monoclinic V2OH2F2 (C2/c)
functional: DFT-HSE06
average volume per atom: 11.0 Å^3/atom

γ-glycine (C2H5NO2), 1 GPa
functional: DD-r²SCANH
calculated VBM–CBM gap: 9.47 eV
lab value: C2H5NO2 (P31) at ambient pressure: optical gap = 4.86 eV (UV-vis transmission)